Simulation summary

ordered PbHf$_{0.5}$Zr$_{0.5}$O$_{3}$ in P4/mmm, #123, under 4 GPa by DFT-PBEsol => a 4.095 Å, lattice parameter c 8.192 Å, volumetric mass density 9.430 g/cm3, average nearest-neighbor distance ⟨d$_{NN}$⟩ 2.212 Å, distance from zirconium to the closest atom in its first coordination shell 2.047 Å, d$_{max}$ from Zr to its first coordination shell 2.061 Å
Fe1 V1 in Pm-3m, #221, biaxially strained by -1.5% in the (001) plane by revPBE => net spin moment 0.40 Bohr magnetons per atom [experiment: unstrained Fe1 V1 (Pm-3m): saturation moment per atom = 0.41 μB (saturation magnetisation)]
Al1 As1 O4 in I-4, #82, using the AlPO$_{4}$ cell parameters by DFT-PBE => wavenumber of the lowest-lying optical phonon at the Brillouin zone centre (negative if imaginary) 146.2 cm-1, average electronic part of the relative permittivity 2.488, n$_{avg}$ (long-wavelength limit, mean over directions) 1.577, birefringence (n$_{e}$ − n$_{o}$) 0.006 [experiment: unstrained Al1 As1 O4 (trigonal, P3121): refractive index = 1.596 (at 589.6 nm)]
O5 Ta1 V1 in P2$_{1}$/m, #11, under uniaxial strain of -3% in the [100] direction by DFT-PBEsol => volume 12.5 Å^3/atom [experiment: unstrained O5 Ta1 V1 (Pnma): volume = 16.19 Å³/atom (diffraction)]
Ba1 Li1 P1 in P-62m, #189, +2.4% biaxial strain parallel to (0001), zero out-of-plane strain by PBE+D3(BJ) => calculated band gap 0.75 eV
Ag1 F2 H1 in R-3m, #166 by SevenNet-0 (machine-learned potential) (remark: without LO-TO splitting) => highest phonon wavenumber at q = 0 (without LO–TO splitting) 1111 cm-1
Ba2 Fe1 Mn1 O6 in P4/mmm, #123, biaxially strained by +3% in the (001) plane by DFT (LDA) => calculated band gap 0.00 eV
Au4InSn in C2, -0.8% biaxial strain in the (001) plane by DFT-PBEsol => d$_{max}$ from Au to its first coordination shell 3.480 Å, strain along the (001) plane normal 1.707 %